Task: estimate the HISS+SOC result for Ti6PdSb2 (space group P-62m).
Answer: electronic DOS in a window of about ±0.2 eV centered on the Fermi energy 0.540 states/eV per atom

Q: What does GW (G0W0@r²SCAN) give for Y$_{6}$TeO$_{12}$ (space group R$\bar{3}$, #148)?
A: The theoretical bandgap is 5.26 eV.

Task: estimate the DFT (LDA) result for MgZrCu (space group P4/nmm, #129).
Answer: theoretical bandgap 0.00 eV

Q: What does MACE-MPA-0+D3(BJ) (machine-learned potential) give for BaCd2Pb3S6 (space group C2/m)?
A: The shear modulus (VRH average) is 21.81 GPa, the VRH Young's modulus is 57.40 GPa, the ν$_{VRH}$ is 0.316, the v$_{L}$ (polycrystal) is 3.525 km s⁻¹, the S-wave velocity of the polycrystalline material is 1.827 km s⁻¹ and the Debye temperature (elastic) is 208.5 K.

Task: estimate the DFT-PBEsol result for Sc3In2YN6 (space group P2/m).
Answer: K$_{0}$ 190 GPa

Q: What does DFT (LDA) give for Ti2In (space group Cmcm)?
A: The electronic DOS in a window of about ±0.2 eV centered on the Fermi energy is 1.100 states/eV per atom.

Task: estimate the SevenNet-0 (machine-learned potential) result for NaCuHgSnSe$_{4}$ (space group I$\bar{4}$, #82) (+2.4% (110) biaxial strain, out-of-plane dimension fixed).
Answer: minimum optical phonon frequency ω$_{min}$ at the Γ point (imaginary modes negative) 27.59 1/cm

When TaGe2 (P6222) is measured, the volume is 15.79 Å³/atom (diffraction).
Q: What does rev-vdW-DF2 give for CrSi2-type TaGe$_{2}$?
A: The V/N is 16.6 Å^3/atom.